Formula & Symmetry & Case & experiment & Method & Remark & Result \\
\hline
Ag2AuAl & P3m1, No. 156 & external pressure of 2.5 GPa & - & DFT-PBEsol & - & V/N 16.2 Å^3/atom \\
Al2B3N4As & Cm, No. 8 & external pressure of 4.5 GPa & - & rev-vdW-DF2 & - & a 21.81 Å; lattice parameter b 2.910 Å; c 3.421 Å; calculated density 3.325 g cm⁻³; ⟨dNN⟩ 1.549 Å; average distance from the As site to its 2 nearest neighbors 1.907 Å \\
FeCoNi2 & Pmma, No. 51 & ε_biax = -1.6% in the (001) plane & - & DFT-PBEsol & - & a 4.841 Å; lattice parameter b 3.419 Å; c 4.997 Å; calculated density 9.321 g cm⁻³; ⟨dNN⟩ 2.421 Å; min. Co–1NN distance 2.420 Å \\
BaCl2 & P-62m & -3% uniaxial strain along [0001] & unstrained BaCl2 (Fm-3m): volume 32.95 Å³/atom (diffraction) & DFT-PBEsol & - & V/N 28.1 Å^3/atom \\
ordered Hf0.5Zr0.5Se2 & P-4m2, No. 115 & external pressure of 3 GPa & - & PET-OMAD-S (machine-learned potential) & without LO-TO splitting & ω_max(Γ) 243 cm⁻¹ \\
Co5Pd & R32, No. 155 & - & - & DFT-PBEsol & - & heat of formation 0.06 eV/atom \\
Ge15Si & Pm & -4.5% uniaxial strain along [010], other dimensions held & - & RPBE & - & calculated E_gap 0.00 eV \\
SrLaC12 & P4/mmm, No. 123 & - & - & optB88-vdW & - & near-Fermi-level density of states (DOS, window half-width ≈ 0.4 eV) 0.604 states/eV per atom \\
Rb2LiVS4 & Fddd, No. 70 & keeping the Cs2LiVS4 lattice & - & DFT-PBE & - & electron effective mass m* 1.99 m_0 \\
Sr2TiMnO6 & Fm-3m, No. 225 & ε_biax = -1.2% in the (001) plane & - & DFT (LDA) & - & maximum local spin moment 2.485 Bohr magnetons \\
Mg2Ag3In3 & P-6m2, No. 187 & +2.4% (0001) biaxial strain, out-of-plane dimension fixed & - & PET-OMat-S (machine-learned potential) & - & energy difference ΔE with respect to the unstrained lattice 6.798 meV atom⁻¹; direction-averaged in-plane stress σip (positive for tension) 2.086 GPa \\
ordered W0.25Mo0.75N & P2/m, No. 10 & +1% uniaxial deformation along [010] & - & DFT-PBE & - & a 4.933 Å; lattice parameter b 2.886 Å; c 5.702 Å; calculated density 10.79 g cm⁻³; ⟨dNN⟩ 2.177 Å; min. W–1NN distance 2.171 Å \\
ordered Si0.5Ge0.5 & Pmma, No. 51 & ε_biax = -1% in the (100) plane & - & rSCAN & - & calculated minimum direct band gap 0.645 eV \\
BaLaBiCl8 & C2, No. 5 & +2% uniaxial deformation along [010] & - & DFT-PBEsol & doubtful & electron effective mass m* 1.13 m_0 \\
NiCoO2 & R-3m, No. 166 & +2.25% (0001) biaxial strain, out-of-plane dimension fixed & - & MACE-MPA-0 (machine-learned potential) & - & energy difference ΔE with respect to the unstrained lattice 7.479 meV atom⁻¹; direction-averaged in-plane stress σip (positive for tension) 4.322 GPa \\
NbW3S7Se & Pm & -1% uniaxial strain along [100] & - & PBE+D3(BJ) & - & near-Fermi-level density of states (DOS, window half-width ≈ 0.4 eV) 0.234 states/eV per atom; energy difference ΔE with respect to the unstrained lattice 1.305 meV atom⁻¹; σ (uniaxial, tension positive) -2.188 GPa \\